First-principles data

B4CoMn3 [Imm2] by r²SCAN => bulk modulus 249 GPa
Nd2O5PdPt [P42/m] by r²SCAN => highest principal lattice thermal conductivity (LTC) at 300 K from an r2SCAN phonon BTE calculation 8.26 W/m-K
V2CrFe [Fm-3m], (111) surface, no spin by GGA-PBEsol => workfunction 3.95 eV
orthorhombic I titanium(IV) oxide by HSE => V/N 9.5 Å³/atom [observed: volume 10.72 Å³/atom (diffraction)]
Ba3KO12Ta4 [Im-3m] by r²SCAN => density ρ 8.42 g/cm^3, decomposition energy (negative if stable) 13 meV per atom, energy of cohesion 6.73 eV/atom, density of states at the Fermi energy 0.20 per eV per atom
NdHf3S6 [Cmcm], (010) surface by r2SCAN+rVV10 => surface formation energy 0.78 J/m2
B4Ba3Be4O21Si4 [Pmn21] by r²SCAN => ΔEf -3.02 eV/atom
AlInRb2Sn4 [P21], temperature: 900, bands: hse06, carriers: electrons, doping: 19 by AMSET without the carriers' screening of phonons (r2SCAN's bands fitted to HSE06's, with spin-orbit coupling) => fraction of electron scattering due to polar phonons in the pure crystal at 900 K 82 %, polar optical phonon scattering rate of electrons in the pure crystal at 900 K 19.6 per ps, thermoelectric power from AMSET for 10¹⁹ electrons/cm³ at 900 K -334 μV/K
Hf3ZrNb2Al2 [P-6m2], (0001) surface by r²SCAN => surface formation energy 2.00 J/m2
Sc4Se8Y3 [R-3m] by r2SCAN, for the best-conducting or the mean polarisation => energy ħω_pl of the lowest plasma resonance (highest-conductivity or mean polarisation) 1.98 eV
AlGeN3Zn [C2221] by r²SCAN => ΔEf -0.75 eV/atom
La2MgO4 [P42/ncm] by r²SCAN => V/N 13.8 Å³/atom
HfTa2Nb5 [P4/mmm] by r²SCAN => density ρ 11.27 g/cm^3, density of states at the Fermi energy 1.47 per eV per atom
As3Ga4P [P-43m] by r²SCAN => density ρ 5.03 g/cm^3, decomposition energy (negative if stable) 5 meV per atom, energy of cohesion 3.39 eV/atom
VMn2Fe [Fm-3m], (210) surface by r²SCAN => workfunction 3.99 eV
Ir4Rh [I4/m] by r²SCAN => net magnetic moment μ 0.00 μB per atom